Simulation summary

DFT (r2SCAN) gives BeZnPb2Sb3P in P1, triclinic a crystal density of 6.400 g/cm³, an average nearest-neighbour interatomic distance of 2.435 Å, a lattice parameter a of 6.107 Å, a unit cell dimension b of 6.112 Å, a cell parameter along the c axis of 7.486 Å and a mean distance between the lead site and the 4 closest atoms of 2.856 Å. DFT-PBEsol predicts that BaSrPdAg in Amm2 (-1% biaxial strain in the (001) plane) (remark: without LO-TO splitting) has an ω_max(Γ) of 127 cm^-1. DFT-PBEsol gives YTi2Mn3 in P4/mmm, tetragonal a lowest Γ-point phonon frequency excluding acoustic modes (imaginary reported as negative) of 82.95 cm^-1. DFT-PBEsol predicts that TbCuP2 in I-4m2, tetragonal has a crystal density of 6.935 g/cm³, an average nearest-neighbour interatomic distance of 2.412 Å, a lattice parameter a of 3.819 Å, a cell parameter along the c axis of 9.339 Å and a mean distance between the terbium site and the 12 closest atoms of 2.953 Å. DFT-PBEsol predicts that VPd in P2/m, monoclinic has a ΔEf of -0.22 eV atom⁻¹. rigid-ion Morse (force field) gives Ca2Sc2O5 in C2/m a mean atomic volume of 12.9 Å³ per atom. DFT (r2SCAN) gives Sc2O2Se in P-3m1, trigonal a lowest Γ-point phonon frequency excluding acoustic modes (imaginary reported as negative) of 149.5 cm^-1, an average κL at 300 K of 12.57 W/(m K), a lattice thermal conductivity perpendicular to the c axis at 300 K of 13.23 W/(m K), a lattice thermal conductivity κL along c at 300 K of 11.24 W/(m K) and an orientation-averaged phonon thermal conductivity at 300 K for isotopically pure material of 13.01 W/(m K). DFT (r2SCAN) gives Cs2LiIrBr6 in P-3m1 a mean atomic volume of 32.0 Å³ per atom. DFT (r2SCAN) predicts that MgZrIrIn in F-43m, cubic (under biaxial strain of +3% in the (001) plane, other dimensions fixed) has an energy difference ΔE with respect to the unstrained lattice of 27.42 meV per atom and an average in-plane normal stress (+ tensile, − compressive) of 7.636 GPa. DFT (r2SCAN) predicts that Ca2In3GaTe8 in Pm, monoclinic (remark: without LO-TO splitting) has an ω_max(Γ) of 216 cm^-1. r²SCAN+rVV10 gives CaMnF6 in R-3 (+1% biaxial strain in the (0001) plane) (remark: doubtful: it relaxed to a cell whose proportions differ from the given one's by over 8%) a max. atomic spin moment ms of 2.567 Bohr magnetons, an energy difference ΔE with respect to the unstrained lattice of 0.258 meV per atom and an average in-plane normal stress (+ tensile, − compressive) of 0.341 GPa. PBEsol+DMFT gives Cu2InCoSe4 in I-42m, tetragonal a computed energy band gap of 0.00 eV. DFT-PBEsol predicts that MgZn2P2 in P-3m1, trigonal has an elastic constant C13 of 36.38 GPa, an elastic constant C33 of 141.8 GPa, an elastic constant C44 of 31.25 GPa, a Hill-averaged Poisson ratio of 0.271, an aggregate compressional wave velocity VP of 5.676 km s⁻¹ and a transverse wave speed cT in a polycrystalline solid of 3.181 km s⁻¹. hybrid DFT (HSE06) gives AlBP2 in P3m1, trigonal (+1.5% uniaxial strain parallel to [1-100]) a computed smallest valence-to-conduction band gap at the same k-point of 1.948 eV. hybrid DFT (HSE06) predicts that ScZrZn2 in P4/mmm, tetragonal (remark: without LO-TO splitting) has an ω_max(Γ) of 213 cm^-1. DFT-PBEsol gives Co4HfZrGe4 in Cmmm, orthorhombic a bulk modulus of 181 GPa. DFT-PBEsol gives La2Zn3NiAl2 in P3m1, trigonal a lowest Γ-point phonon frequency excluding acoustic modes (imaginary reported as negative) of 75.12 cm^-1, a basal-plane ρe-ph at 300 K of 44.21 μΩ cm, a phonon-limited resistivity along the c axis at 300 K of 144.6 μΩ cm, a λ of 0.570 and a mean free path of electrons at 300 K of 3.426 nm. DFT-PBEsol predicts that CsI2 in C2/m, monoclinic has a mean atomic volume of 52.0 Å³ per atom. DFT (r2SCAN) gives Ti4AlGe in I422, tetragonal a lowest Γ-point phonon frequency excluding acoustic modes (imaginary reported as negative) of 116.0 cm^-1. MGGAC gives MgIn2GeN4 in I-42m, tetragonal an electron band mass of 0.16 m_e. hybrid DFT (HSE06) gives TiIr5P in P4/mmm an elastic constant C33 of 569.7 GPa, an elastic constant C44 of 156.4 GPa, a Hill-averaged Poisson ratio of 0.271, an aggregate compressional wave velocity VP of 5.638 km s⁻¹, a transverse wave speed cT in a polycrystalline solid of 3.158 km s⁻¹ and a Debye temperature from elastic constants of 432.7 K. rigid-ion Morse (force field) gives CaZn4O5 in I4/mmm, tetragonal a Hill shear modulus of 88.89 GPa, a Young's modulus E in the Hill approximation of 223.1 GPa, an elastic constant C11 of 258.5 GPa, an elastic constant C12 of 92.05 GPa, an elastic constant C13 of 88.86 GPa and an elastic constant C33 of 311.8 GPa. hybrid DFT (HSE06) predicts that CrMo3Ru2 in R-3m, rhombohedral ((11-20) biaxial strain, ε = +1.2%) has a mean atomic volume of 14.6 Å³ per atom. hybrid DFT (HSE06) predicts that LaZrCo2 in P4/mmm (remark: doubtful) has a mean magnitude of the group velocity on the Fermi surface of 3.934 10⁵ m/s. hybrid DFT (HSE06) gives Ga4AlAs5 in Imm2, orthorhombic a computed energy band gap of 1.62 eV. Experiment gives Al0.2Ga0.8As (alloy, F-43m) a band gap of 1.76 eV (film, low temperature, -400 mV bias, photocurrent onset). hybrid DFT (HSE06) predicts that Mo4N3 in R-3m has a mean atomic volume of 10.6 Å³ per atom. hybrid DFT (HSE06) predicts that TiAuAl in F-43m has a computed smallest valence-to-conduction band gap at the same k-point of 1.261 eV. HSE12 gives MoPt2-type WPt2 ((001) biaxial strain, ε = +2%) (remark: without LO-TO splitting) an ω_max(Γ) of 197 cm^-1. DFT-PBEsol gives AlBN2 in P-4m2, tetragonal (-4.5% uniaxial strain parallel to [100]) a mean atomic volume of 7.8 Å³ per atom. PET-MAD-S 1.6 (machine-learned potential) predicts that ZrO2 in P42/nmc (+2% biaxial strain in the (100) plane) has a mean atomic volume of 11.6 Å³ per atom. As measured, unstrained ZrO2 (P42/nmc) has a volume of 11.16 Å³/atom (diffraction). DFT (LDA) gives AuPS2 in Cm, monoclinic (+2.4% uniaxial strain parallel to [001]) a mean atomic volume of 19.9 Å³ per atom. hybrid DFT (HSE06) gives Sc2NaCuO4 in R-3m, rhombohedral (periodic 1/1 multilayer) a ΔEf of -2.66 eV atom⁻¹.